DFT results

Q: What does PET-OMAD-S (machine-learned potential) give for beta-trigermanium tetranitride (space group P6₃/m)?
A: The energy relative to the I-43d phase is -46.81 meV per atom.

Q: What does PET-OMat-S (machine-learned potential) give for WTiV₂O₈ (space group C2/m)?
A: The V/N is 11 Å³/atom.

Task: estimate the PBE+U result for Pb5ZrCr4O15 (space group Cmm2).
Answer: enthalpy of formation -2.0 eV atom⁻¹

Task: estimate the MACE-MPA-0 (machine-learned potential) result for Sc2O2Te (space group I4/mmm).
Answer: isotropic shear modulus μ (Hill approximation) 38.25 GPa, Hill Young's modulus EH 99.50 GPa, C11 193.7 GPa, C12 79.90 GPa, C13 37.38 GPa and C33 104.3 GPa

Q: What does PBE0 give for In3GaO6 (space group R3)?
A: The computed band gap is 3.7 eV.

Q: What does DFT-PBE give for CoZnSn₈ (space group C222)?
A: The enthalpy of formation is 0.0 eV atom⁻¹.

In experiments on unstrained SrF2 (Fm-3m), the volume is 15.54 Å³/atom (diffraction).
Task: estimate the DFT-PBE result for cubic strontium difluoride (+1% biaxial strain in the (001) plane).
Answer: V/N 17 Å³/atom

Q: What does DFT-PBE give for a 2D sheet of gallium monosulfide?
A: The average nearest-neighbor distance is 2.358 angstrom, the z_max − z_min of the atomic positions is 4.645 angstrom, the a-axis length is 3.624 angstrom and the mean bond length between the S site and its 3 nearest neighbours is 2.358 angstrom.

Task: estimate the MS2 result for Cs₃LaBr₆ (space group Fm-3m) (on the lattice of Cs3YBr6).
Answer: computed minimum direct energy gap 4.877 eV

Task: estimate the DFT (LDA) result for a 2D sheet of lead(II) selenite (+1.5% biaxial strain in its plane).
Answer: computed minimum direct energy gap 3.688 eV

Q: What does DFT-PBE give for rhodochrosite (MnCO3) (space group R-3c) (+2% biaxial strain in the (10-10) plane, other dimensions held)?
A: The computed band gap is 2.7 eV.

Task: estimate the DFT-PBE result for PbSiGe₂ (space group R3m) (-2% biaxial strain in the (11-20) plane).
Answer: computed band gap 0.0 eV

Task: estimate the DFT (LDA) result for MnFePtNi₉ (space group Amm2).
Answer: magnetic moment per atom 0.9 μB/atom

In experiments on AgF (Fm-3m), the volume is 14.89 Å³/atom (diffraction).
Task: estimate the PET-OMat-S (machine-learned potential) result for B1 argentous fluoride.
Answer: V/N 16 Å³/atom

Q: What does DFT-r2SCAN give for ScAl₂N₃ (space group P6₃mc) (on the lattice of GaAl2N3)?
A: The total (electronic + ionic) dielectric constant is 9.

Task: estimate the DFT-PBEsol result for HfSnO₄ (space group Cmmm) (+4.5% shear strain between [010] and [001]) (remark: doubtful).
Answer: largest O–ligand distance in the first coordination shell 2.108 angstrom

When GaAs (F-43m) is measured, the bulk modulus is 78.9 GPa (zincblende, low-temperature limit).
Task: estimate the DFT-PBEsol result for zincblende gallium monoarsenide.
Answer: bulk elastic modulus 69 GPa

Q: What does PW91 give for ordered Cd₀.₅Hg₀.₅S₀.₅Te₀.₅ (space group P3m1) (+2% biaxial strain in the (0001) plane, other dimensions held) (remark: without LO-TO splitting)?
A: The top zone-centre optical mode is 241 cm^-1.

Task: estimate the rigid-ion Morse (force field) result for Sr2ZrSnO6 (space group I4/m) (+1.6% uniaxial strain along [001]).
Answer: E(ε) − E(0) 2.985 meV per atom and uniaxial stress (+ tensile, − compressive) 4.237 GPa

Task: estimate the HSE03 result for Cs₂CuAlCl₆ (space group Fm-3m) (on the lattice of Cs2CuAlBr6).
Answer: computed minimum direct energy gap 2.516 eV

Q: What does PBE+D3(BJ) give for Al2TeSe (space group R3m) (remark: doubtful)?
A: The me* is 0.40 mₑ.

Q: What does SevenNet-0 (machine-learned potential) give for ordered AlAs₀.₅Sb₀.₅ (space group R3m)?
A: The enthalpy of formation is -0.3 eV atom⁻¹.

Q: What does DFT (LDA) give for InCuH₂O₂ (space group P-4m2) (on the lattice of NaCuH2O2)?
A: The computed band gap is 0.0 eV.

Task: estimate the DFT-PBE result for Eu₃GaO (space group Pm-3m) (+3% uniaxial strain along [111], other dimensions held).
Answer: magnetic moment per atom 4.2 μB/atom

Task: estimate the DFT-PBE result for Sr₂CdAlBi₄ (space group I-4m2) (-4.5% biaxial strain in the (001) plane, other dimensions held).
Answer: DOS within ~0.2 eV of EF 0.286 states/eV per atom, E(ε) − E(0) 45.63 meV per atom and mean in-plane normal stress in the tension-positive convention -5.524 GPa

Q: What does DFT-PBE give for ordered In₀.₇₅Ga₀.₂₅P₀.₅As₀.₅ (space group Cm) (+2% biaxial strain in the (001) plane, other dimensions held)?
A: The E(ε) − E(0) is 8.119 meV per atom and the mean in-plane normal stress in the tension-positive convention is 2.385 GPa.

Q: What does DFT-PBEsol give for MnFe₂PdNi₁₂ (space group R-3m)?
A: The enthalpy of formation is 0.0 eV atom⁻¹.

In experiments on MgF2 (P42/mnm), the band gap is 12.2 eV.
Task: estimate the HSE06@PBE result for sellaite (magnesium difluoride).
Answer: computed band gap 9.1 eV

Q: What does HSEsol give for MgPb3O4 (space group I4mm) (+1.5% biaxial strain in the (001) plane)?
A: The computed minimum direct energy gap is 3.028 eV.

Task: estimate the PET-OMAD-S (machine-learned potential) result for CdBe₄S₅ (space group R3m).
Answer: wavenumber of the lowest-lying optical phonon at the Brillouin zone centre (negative if imaginary) 51.16 cm^-1

Task: estimate the PBE+U result for lithium vanadium diphosphate (space group P2₁).
Answer: magnetic moment per atom 0.2 μB/atom

Q: What does HSE06@PBE give for SrCaNCl (space group R3m) (+1.2% biaxial strain in the (0001) plane)?
A: The computed band gap is 3.3 eV.